First-principles data

CoPt3Pd4 (C2/m, monoclinic) by EAM (force field) => shear modulus (Hill average) 69.11 GPa, Young's modulus (Hill average) 190.4 GPa, Poisson's ratio (Hill average) 0.378, longitudinal speed of sound in a polycrystal 4.756 km/s, transverse speed of sound in a polycrystal 2.109 km/s, elastic Debye temperature 292.0 K
Ca3Ga4Sn2 (C2/m) by PET-OMat-S (machine-learned potential) => bulk modulus 41 GPa
LuGeNO2 (Imma, orthorhombic) by r2SCAN+rVV10 => electron effective mass 0.75 electron masses
Sn4Hg2S3Te3 (Pm, monoclinic), at a pressure of 1 GPa by PET-OMAD-S (machine-learned potential) => volume 27.9 Å³ per atom
Cd2B2SiO7 (P-42_1m, tetragonal) by HSE06+BSE => refractive index at 589 nm with excitons 1.910
PdNi2Sn (P4/mmm, tetragonal) by PET-OMat-S (machine-learned potential) => bulk modulus 158 GPa
Ag2HgSnS2Se2 (Cm, monoclinic) by r2SCAN+D3(BJ) => onset of strong absorption (10 per μm) 1.578 eV, reflectance at 589 nm 26.12 %, refractive index at 589 nm 2.817, refractive index at 193 nm 2.112, extinction coefficient at 193 nm 1.613
Ti5Mo4Fe (P4/mmm, tetragonal) by DFT (PBEsol) => density 7.644 g/cm³, mean distance to the nearest neighbour 2.662 Å, lattice constant a 3.071 Å, lattice constant c 15.64 Å, mean distance from the Ti site to its first shell of neighbours 2.764 Å
K2CuAgHf2O6 (Amm2, orthorhombic) by SevenNet-0 (machine-learned potential) => lowest optical phonon at the zone centre (negative if imaginary) 49.05 cm⁻¹
CsMnBr3 (P63/mmc), +2% biaxial strain in the (0001) plane, other dimensions held by PBEsol+U (remark: not the ground state) => largest spin moment on one atom 4.645 μB, energy relative to the unstrained cell 2.575 meV/atom, mean in-plane stress, positive in tension 0.594 GPa; vs experimental value: unstrained CsMnBr3 (P63/mmc): ordered moment = 3.3 μB (for Mn, extrapolated to 0 K, by neutron scattering)
hcp Au (P63/mmc) by DFT (LDA) => calculated band gap 0.00 eV; vs experimental value: Au (Fm-3m): band gap = 0 eV (a metal, no gap)
Mg2ZnAl (P1, triclinic) by r2SCAN-L => density of states within about 0.4 eV of the Fermi level 0.333 states/eV per atom
W3ZrS7Te (P3m1, trigonal) by DFT (LDA) => density of states within about 0.4 eV of the Fermi level 0.158 states/eV per atom
MgAl2SiO6 (R3, rhombohedral) by DFT (PBEsol) => calculated smallest direct gap 5.886 eV
MnNi2As (P4/mmm, tetragonal), -2.4% (001) biaxial strain, out-of-plane dimension fixed by PBEsol+DMFT => largest lasting moment of a d shell in the paramagnet 2.594 μB, largest instantaneous moment of a d shell 2.990 μB
potassium lead tribromide (KPbBr3) (R-3c, rhombohedral) by hybrid DFT (HSE06) => volume 38.8 Å³ per atom
YSc2Al2N5 (R3m, rhombohedral), ε_biax = -3% in the (0001) plane by DFT (PBEsol) => energy relative to the unstrained cell 31.75 meV/atom, mean in-plane stress, positive in tension -16.45 GPa
Mn3GaVSe8 (R3m, rhombohedral) by DFT (PBEsol) (remark: doubtful) => formation energy -0.55 eV per atom
Zr5WZn2 (I4/mmm, tetragonal) by DFT (r2SCAN) => density 8.196 g/cm³, mean distance to the nearest neighbour 2.932 Å, lattice constant a 4.884 Å, lattice constant c 13.09 Å, mean distance from the Zr site to its 14 nearest neighbours 3.136 Å
PbMgSSe (P2/m, monoclinic) by PET-OMAD-S (machine-learned potential) => volume 23.6 Å³ per atom
LiMgIr4Sn4 (Pmm2, orthorhombic), ε_biax = -0.75% in the (001) plane by BLYP => density of states within about 0.2 eV of the Fermi level 0.413 states/eV per atom
V5W3 (P4/mmm) by SevenNet-l3i5 (machine-learned potential) => elastic constant C44 31.08 GPa, Poisson's ratio (Hill average) 0.422, longitudinal speed of sound in a polycrystal 4.963 km/s, transverse speed of sound in a polycrystal 1.823 km/s, elastic Debye temperature 253.8 K
HfSn2PtS8 (P3m1, trigonal) by DFT (r2SCAN) => hole mass (harmonic mean over directions) 2.144 m_e, median energy of the optical transitions 4.803 eV
ScCuS2 (R-3m, rhombohedral) by HSE03 => calculated band gap 2.18 eV; vs experimental value: ScCuS2 (P3m1): band gap = 1.8 eV (optical absorption)
Ti3NbC2N2 (R3m, rhombohedral), uniaxial strain ∥ [11-20]: -3% by DFT (r2SCAN) => density of states within about 0.2 eV of the Fermi level 0.358 states/eV per atom, energy relative to the unstrained cell 13.81 meV/atom, uniaxial stress, positive in tension -14.78 GPa
WMoSi4C6 (P3m1, trigonal) by hybrid DFT (HSE06) => calculated band gap 0.00 eV
C14H8S2 (P2_1/c, monoclinic) by HSE06+D3(BJ) => calculated smallest direct gap 3.417 eV, shear modulus (Hill average) 4.67 GPa, Young's modulus (Hill average) 12.27 GPa, Poisson's ratio (Hill average) 0.314; vs experimental value: optical gap = 3.25 eV (powder, absorption edge in diffuse reflectance)
Mn3Si4 (I4/mmm, tetragonal), AFM, alternating (100) planes by DFT (PBEsol) => magnetic moment 0.00 μB per atom
Se (C2221), +1% uniaxial strain along [100] by rev-vdW-DF2 => longest distance from Se to its first shell of neighbours 2.519 Å, mean transverse strain 0.015 %
Si2CN4 (Aea2, orthorhombic), ε_biax = -4.5% in the (010) plane by DFT (PBEsol) => energy relative to the unstrained cell 28.11 meV/atom, mean in-plane stress, positive in tension -7.611 GPa
TiTa3C2 (C2/m, monoclinic) by DFT (r2SCAN) => volume 13.7 Å³ per atom
In5Sn2 (C2/m, monoclinic) by MACE-MPA-0 (machine-learned potential) (remark: doubtful: it relaxed to a cell whose proportions differ from the given one's by over 8%) => bulk modulus 34 GPa